First-principles data

Ce2Pt4ZnAl3 [#115] by DFT-LDA -> net magnetic moment μ 0.07 Bohr magnetons per atom
Pd2Pt2Ni7 [#12], fixed Co2Pt2Ni7 cell by DFT (r2SCAN) -> net magnetic moment μ 0.62 Bohr magnetons per atom
MgFePdPt [Pmm2] by DFT (PBEsol) -> net magnetic moment μ 0.87 Bohr magnetons per atom
VPtGa [#63] by hybrid DFT (HSE06) -> net magnetic moment μ 0.00 Bohr magnetons per atom
YCo2As2 [I4/mmm] by PBEsol+SOC -> net magnetic moment μ 0.29 Bohr magnetons per atom
MnCo2Pt8 [#12] by DFT (r2SCAN) -> net magnetic moment μ 0.94 Bohr magnetons per atom
Sr3Fe2O4F2 [#139] by DFT (r2SCAN) -> net magnetic moment μ 0.68 Bohr magnetons per atom
MnBAsO [Pmc21], at 6 GPa by DFT (r2SCAN) -> net magnetic moment μ 0.00 Bohr magnetons per atom
Mn2Cr3GaS8 [R-3m] by DFT (PBEsol) (remark: not the ground state) -> net magnetic moment μ 1.35 Bohr magnetons per atom
MnB (manganese monoboride) [#141] by r²SCAN+rVV10 -> net magnetic moment μ 1.08 Bohr magnetons per atom; vs observed: MnB (Pnma): saturation moment per atom 0.96 μB (extrapolated to 0 K)
Mn2FePtNi8 [Cm], +1.6% biaxial strain in the (100) plane by DFT (r2SCAN) -> net magnetic moment μ 1.37 Bohr magnetons per atom
VRuCoGa [#216] by hybrid DFT (HSE06) -> net magnetic moment μ 0.25 Bohr magnetons per atom; vs observed: VRuCoGa (alloy, Pm-3m): saturation moment per atom 0.21 μB (5 K, VSM magnetisation isotherm up to 40 kOe)
double perovskite Ba2CuOsO6 by OFR2 -> net magnetic moment μ 0.19 Bohr magnetons per atom
B2 iron monoaluminide, under +3% shear between [001] and [110] by MN15-L -> net magnetic moment μ 1.10 Bohr magnetons per atom
TaWFe2Co8 [P-4m2] by DFT (PBEsol) -> net magnetic moment μ 0.95 Bohr magnetons per atom
NpGa2 [Fd-3m] by DFT (r2SCAN) -> net magnetic moment μ 1.43 Bohr magnetons per atom
MnSbS2Br [#12], ε_biax = -3% in the (001) plane, all other strains zero by DFT (r2SCAN) -> net magnetic moment μ 1.00 Bohr magnetons per atom
TiV3Mn4 [#47] by MS-B86bl -> net magnetic moment μ 0.04 Bohr magnetons per atom
MgRuCo2C [#123] by DFT-LDA -> net magnetic moment μ 0.00 Bohr magnetons per atom
Fe3RhSi4 [#146] by MN15-L -> net magnetic moment μ 0.51 Bohr magnetons per atom
CaMo2O4 [I41/amd] by r²SCAN0 -> net magnetic moment μ 0.00 Bohr magnetons per atom
VSe [Cmcm], +3% uniaxial strain along [010] by WC -> net magnetic moment μ 0.00 Bohr magnetons per atom
MoCrPt6 [#123], under biaxial strain of +3% in the (100) plane by BEEF-vdW -> net magnetic moment μ 0.54 Bohr magnetons per atom
Co3Al2Si [#123], magnetic ordering: ferromagnetic by mBEEF -> net magnetic moment μ 0.24 Bohr magnetons per atom
Cr6FeNi5 [Immm] by DFT (r2SCAN) -> net magnetic moment μ 1.80 Bohr magnetons per atom
Fe2Ni2OsIr7 [#35] by HISS -> net magnetic moment μ 0.96 Bohr magnetons per atom
HoFe3Cu2 [#191] by DFT (r2SCAN) -> net magnetic moment μ 1.91 Bohr magnetons per atom
Hg2Mn3Se4Te [#44] by hybrid DFT (HSE06) -> net magnetic moment μ 1.50 Bohr magnetons per atom
BaMnSb2O8 [#12], uud state by GAM -> net magnetic moment μ 0.08 Bohr magnetons per atom
ZrTi4Co [#123] by PBEsol+SOC -> net magnetic moment μ 0.00 Bohr magnetons per atom
Fe3Al (triiron aluminide) [#225], under biaxial strain of +1% in the (111) plane by SCAN+rVV10 -> net magnetic moment μ 1.86 Bohr magnetons per atom; vs observed: unstrained Fe3Al (Fm-3m): saturation moment per atom 1.3 μB
FeCoPtNi [#47], uniaxial [010] strain of +1.5% by DFT (PBEsol) -> net magnetic moment μ 1.39 Bohr magnetons per atom; vs observed: unstrained Fe0.25Co0.25Ni0.25Pt0.25 (alloy, Fm-3m): saturation moment per atom 1.456 μB (50 K, isothermal magnetization curve)